Computed values

Q: What does PBEsol give for cubic perovskite BaMoO$_3$?
A: The atomic volume is 12.9 Å^3/atom.

Task: estimate the LDA result for AsGaInSb [P3m1, trigonal].
Answer: atomic volume 27.6 Å^3/atom

Q: What does PW91 give for Sn5SiGe6 [P31m]?
A: The atomic volume is 28.6 Å^3/atom.

Task: estimate the PBE result for high-temperature clinoenstatite (MgSiO3) [C2/c] (-1% biaxial strain in the (010) plane).
Answer: atomic volume 10.3 Å^3/atom
Experimentally, unstrained MgSiO3 (Pbca) has a volume of 10.40 Å³/atom (diffraction).

Task: estimate the r²SCAN result for wurtzite zinc sulfide.
Answer: atomic volume 19.6 Å^3/atom
As measured, it has a volume of 19.81 Å³/atom (diffraction).

Task: estimate the MACE-MPA-0 (machine-learned potential) result for FeMnPd$_2$ [Pmmm, orthorhombic] (remark: not the ground state).
Answer: atomic volume 14.5 Å^3/atom

Task: estimate the PBE result for CoPtCu6 [P-6m2] (+1.5% biaxial strain in the (0001) plane).
Answer: atomic volume 12.7 Å^3/atom

Q: What does MACE-MPA-0 (machine-learned potential) give for Sn3N4 [P31c]?
A: The atomic volume is 17.3 Å^3/atom.

Q: What does PBEsol give for CaTi2S4 [C2/m]?
A: The atomic volume is 19.5 Å^3/atom.

Q: What does rev-vdW-DF2 give for TaReS3Te [P3m1, trigonal]?
A: The atomic volume is 19.6 Å^3/atom.

Q: What does PBE+D3(BJ) give for Pt$_2$Se$_3$Te [P-3m1, trigonal]?
A: The atomic volume is 20.8 Å^3/atom.

Q: What does GFN1-xTB (tight binding) give for In2GaAl4P7 [Imm2]?
A: The atomic volume is 22.8 Å^3/atom.

Q: What does r²SCAN+rVV10 give for Sn2Ge2SSe3 [Pm]?
A: The atomic volume is 24.9 Å^3/atom.

Q: What does PET-OMat-S (machine-learned potential) give for NiW [R-3m, rhombohedral]?
A: The atomic volume is 13.8 Å^3/atom.

Task: estimate the SevenNet-0 (machine-learned potential) result for In$_2$O$_9$SrTa$_2$ [I4/mmm, tetragonal] (at 4 gigapascals).
Answer: atomic volume 13.2 Å^3/atom

Q: What does PBE give for KMo3S3 [P63/m]?
A: The atomic volume is 21.9 Å^3/atom.